Within r2SCAN, Al6Ga3ZrHf2 [Fmmm] (-0.8% biaxial strain parallel to (001)) is found to have a V/N of 16.9 Å³ per atom.
Nb2RuMo4 [R3m] was studied in r2SCAN, where its V/N equals 15.9 Å³ per atom.
Cs3Au2I [P4/mmm] was studied in r2SCAN, where its V/N equals 42.6 Å³ per atom.
Within r2SCAN+D3(BJ), TiClI3 [P63mc] (at 3 GPa) is found to have a V/N of 33.7 Å³ per atom.
Within OFR2, AlCa2Sr [P4/mmm] is found to have a V/N of 35.8 Å³ per atom.
Within LDA, ordered Sn0.5Ge0.25Si0.25 [R3m] (+1.5% biaxial strain parallel to (0001)) is found to have a V/N of 28.0 Å³ per atom.
MoLaRa2O6 [Fm-3m] (-1% biaxial strain parallel to (001)) was studied in SCAN+rVV10, where its V/N equals 16.0 Å³ per atom.
CoMn [Pmma] was studied in HSE06, where its V/N equals 9.8 Å³ per atom.
CdSrSi [P63/mmc] was studied in PBEsol, where its V/N equals 25.5 Å³ per atom.
Within LDA, Hf2CB [P4/nmm] is found to have a V/N of 12.7 Å³ per atom.
Within PBEsol+D3, CdIn2SnN4 [I-42m] is found to have a V/N of 15.7 Å³ per atom.
Within BLYP+D3(BJ), skippenite (Bi2Se2Te) is found to have a V/N of 30.4 Å³ per atom. In the lab, it shows a volume of 29.43 Å³/atom (diffraction).
AuRb3CsICl2 [Pm] was studied in CAM-B3LYP, where its V/N equals 44.6 Å³ per atom.
Within optB88-vdW, Ti2SrC2 [I4/mmm] is found to have a V/N of 16.6 Å³ per atom.
GaMg3O [Pm-3m] was studied in HSE06, where its V/N equals 15.3 Å³ per atom.
VTlK2Se4 [I-42m] was studied in HSE06, where its V/N equals 31.3 Å³ per atom.